RbLi2F3 (I4/mmm)
functional: HSE06 hybrid DFT
theoretical widest band gap in the vicinity of the Fermi level: 9.553 eV
theoretical energy of the lowest unoccupied state relative to the highest occupied state: 9.553 eV

Al7P6Sb (No. 146)
functional: optB86b-vdW
theoretical widest band gap in the vicinity of the Fermi level: 1.444 eV
theoretical energy of the lowest unoccupied state relative to the highest occupied state: 1.444 eV

alpha-tin(II) sulfide, Ge replacing S (Ge(S)), 1 in 16
functional: OFR2
theoretical widest band gap in the vicinity of the Fermi level: 0.432 eV
theoretical energy of the lowest unoccupied state relative to the highest occupied state: 0.000 eV
experiment: undoped SnS (Pnma): band gap 1.1 eV

TiSiC2 (No. 115), P replacing C (P(C)), 6.25% P
functional: r2SCAN meta-GGA
remark: doubtful: the moment doesn't fit the electron count, so bands are partly filled on this k-mesh
theoretical widest band gap in the vicinity of the Fermi level: 0.657 eV
theoretical energy of the lowest unoccupied state relative to the highest occupied state: 0.000 eV

Re2STe3 (No. 2), Cl replacing S (Cl(S)), 1 in 6
functional: optB86b-vdW
theoretical widest band gap in the vicinity of the Fermi level: 0.362 eV
theoretical energy of the lowest unoccupied state relative to the highest occupied state: 0.000 eV

Ga2Al3BAs6 (No. 8)
functional: HSE06 hybrid DFT
theoretical widest band gap in the vicinity of the Fermi level: 1.325 eV
theoretical energy of the lowest unoccupied state relative to the highest occupied state: 1.325 eV

GeSi4C4Sn (No. 82), Ga replacing Ge (Ga(Ge)), 1 in 4
functional: HSE06 hybrid DFT
theoretical widest band gap in the vicinity of the Fermi level: 1.100 eV
theoretical energy of the lowest unoccupied state relative to the highest occupied state: 0.000 eV
net spin magnetic moment per cell: 1 μB
highest spin magnetic moment among all atomic sites: 0.173 μB

Ga4AlPSb4 (No. 44)
functional: TASK
theoretical widest band gap in the vicinity of the Fermi level: 0.851 eV
theoretical energy of the lowest unoccupied state relative to the highest occupied state: 0.851 eV

InGa2Al5As8 (No. 8), B replacing Al (B(Al)) (site 1 of 5), 1 in 10
functional: B3LYP+SOC
theoretical widest band gap in the vicinity of the Fermi level: 1.776 eV
theoretical energy of the lowest unoccupied state relative to the highest occupied state: 1.776 eV

P4N3Cl11 (R3), C substituting for N, 1 in 6
functional: r2SCAN meta-GGA
theoretical widest band gap in the vicinity of the Fermi level: 2.283 eV
theoretical energy of the lowest unoccupied state relative to the highest occupied state: 0.920 eV

NaNpCO5 (No. 31), neutral vacant O site (Vac(O)) (site 4 of 4), 32-atom cell
functional: DFT (PBEsol)
theoretical widest band gap in the vicinity of the Fermi level: 1.048 eV
theoretical energy of the lowest unoccupied state relative to the highest occupied state: 0.190 eV

KPtO6I (No. 149), N replacing O (N(O)), 1 in 18
functional: HSE06 hybrid DFT
theoretical widest band gap in the vicinity of the Fermi level: 3.017 eV
theoretical energy of the lowest unoccupied state relative to the highest occupied state: 3.017 eV
net spin magnetic moment per cell: 1 μB
highest spin magnetic moment among all atomic sites: 0.678 μB

SnGeTe2 (No. 6)
functional: HSE06 hybrid DFT
theoretical widest band gap in the vicinity of the Fermi level: 0.461 eV
theoretical energy of the lowest unoccupied state relative to the highest occupied state: 0.461 eV

Ga2Al5P4As3 (R3m), Se substituting for P (site 3 of 4), 1 in 16
functional: HSE06 hybrid DFT
theoretical widest band gap in the vicinity of the Fermi level: 1.395 eV
theoretical energy of the lowest unoccupied state relative to the highest occupied state: 0.000 eV

BGe5N8 (No. 1), far pair
functional: HSE06 hybrid DFT
remark: doubtful: the moment doesn't fit the electron count, so bands are partly filled on this k-mesh
theoretical widest band gap in the vicinity of the Fermi level: 2.926 eV
theoretical energy of the lowest unoccupied state relative to the highest occupied state: 0.000 eV
net spin magnetic moment per cell: 1 μB
highest spin magnetic moment among all atomic sites: 0.519 μB

Hf3SnO8 (No. 3)
functional: r2SCAN+D3(BJ)
theoretical widest band gap in the vicinity of the Fermi level: 4.471 eV
theoretical energy of the lowest unoccupied state relative to the highest occupied state: 4.471 eV

Zn7S4Se3 (No. 146), neutral vacant S site (Vac(S)) (site 2 of 2), 28-atom cell
functional: DFT-LDA
theoretical widest band gap in the vicinity of the Fermi level: 1.813 eV
theoretical energy of the lowest unoccupied state relative to the highest occupied state: 1.813 eV

orthorhombic MgGeN2 (Pna21)
functional: HSEsol
theoretical widest band gap in the vicinity of the Fermi level: 4.255 eV
theoretical energy of the lowest unoccupied state relative to the highest occupied state: 4.255 eV
experiment: MgGeN2 (Pna21): band gap 4.28 eV (film, optical transmittance)

Ga4Al4AsSb7 (No. 8)
functional: r2SCAN meta-GGA
theoretical widest band gap in the vicinity of the Fermi level: 0.684 eV
theoretical energy of the lowest unoccupied state relative to the highest occupied state: 0.684 eV

BaGaBO3F2 (P63/m), Zn substituting for Ga, 1 in 6
functional: DD-RSH-CAM
theoretical widest band gap in the vicinity of the Fermi level: 7.142 eV
theoretical energy of the lowest unoccupied state relative to the highest occupied state: 0.000 eV
net spin magnetic moment per cell: 1 μB
highest spin magnetic moment among all atomic sites: 0.260 μB

indium orthoniobate (InNbO4) (No. 30), neutral In on the Nb site (In(Nb)), 24-atom cell
functional: HSE06 hybrid DFT
theoretical widest band gap in the vicinity of the Fermi level: 3.016 eV
theoretical energy of the lowest unoccupied state relative to the highest occupied state: 1.531 eV
net spin magnetic moment per cell: 2 μB
highest spin magnetic moment among all atomic sites: 0.806 μB

YBiO3 (No. 161)
functional: HSE06 hybrid DFT
theoretical widest band gap in the vicinity of the Fermi level: 4.428 eV
theoretical energy of the lowest unoccupied state relative to the highest occupied state: 4.428 eV
experiment: YBiO3 (defective fluorite-type cubic, Fm-3m): smallest direct gap 3.6 eV (film, spectroscopic ellipsometry and optical transmission)

In7Te10 (R32), Ga substituting for Te (site 3 of 5), 1 in 20
functional: HSE06 hybrid DFT
theoretical widest band gap in the vicinity of the Fermi level: 0.836 eV
theoretical energy of the lowest unoccupied state relative to the highest occupied state: 0.000 eV

InAsS3, sheet
functional: HSE06 hybrid DFT
theoretical widest band gap in the vicinity of the Fermi level: 1.627 eV
theoretical energy of the lowest unoccupied state relative to the highest occupied state: 1.627 eV